Simulation summary

LiHS (lithium bisulfide) [Ama2]
functional: HSE06 hybrid DFT
calculated smallest direct gap: 4.57 eV

Na2PoTe [Cmcm]
functional: HSE06 hybrid DFT
calculated band gap: 1.7 eV

SrNi2Si2 [I4/mmm]
functional: DFT (PBEsol)
electrical resistivity due to phonon scattering at 300 K along the least resistive direction: 22.37 μΩ cm
ratio of the resistivity along the least conductive direction to that along the most conductive: 1.00
line resistivity at 8 nm linewidth and 300 K (square cross-section): 31.0 μΩ cm

Cu2KS2 [I4/mmm], wavelength: 1494, thickness: 10
functional: r2SCAN+rVV10
reflectance difference between polarizations at 1494 nm: 45 points

RbBi2 [Fd-3m]
functional: isotropic Eliashberg theory in PBEsol
isotropic Migdal–Eliashberg critical temperature: 3.4 K
observed: superconducting temperature = 4.25 K

Cl10NRb3Ta2 [I4/mmm]
functional: r2SCAN+rVV10
ρ: 3.65 g cm⁻³
formation energy ΔE_cp relative to the most competing phases: -32 meV atom⁻¹
E_coh per atom: 4.26 eV per atom

AlAs4CuGe2 [I-4]
functional: r2SCAN+rVV10
ρ: 5.07 g cm⁻³
formation energy ΔE_cp relative to the most competing phases: 4 meV atom⁻¹
E_coh per atom: 3.72 eV per atom

Au5KP2 [R3m]
functional: r2SCAN meta-GGA
E_form: -0.1 eV per atom

Ga2Zn [P4/mmm]
functional: r2SCAN meta-GGA
magnetic moment: 0.0 μB/atom

wurtzite LiF [P63mc]
functional: DFT (PBEsol)
volume per atom: 10 Å³ per atom
observed: LiF (Fm-3m): volume = 8.17 Å³/atom (diffraction)

F6LiMg2Na [R3]
functional: DFT (PBEsol)
high-frequency dielectric constant: 2.00
lowest optical phonon frequency at Γ: 132 1/cm
maximum zone-center phonon frequency with LO-TO splitting: 588 1/cm
1/ε_∞ − 1/ε_0: 0.361

CdPtSn [Pnma]
functional: r2SCAN meta-GGA
E_form: -0.4 eV per atom